First-principles data

At the PBE+D3(BJ) level, Bi₂Sb₂P₃I₃ (Cm) (biaxially strained by +0.5% in the (001) plane) shows a volume of 30.5 Å³/atom. At the LDA level, GeSSe (P3m1) shows a volume of 20.3 Å³/atom. At the PBE level, CoCuInSb (Pmn21) (-1.2% biaxial strain in the (001) plane) shows a volume of 17.9 Å³/atom. According to PBEsol, ZrSrO₃ (Pnma) has a volume of 13.7 Å³/atom. Experimentally, ZrSrO3 (Pnma) has a volume of 13.79 Å³/atom (diffraction).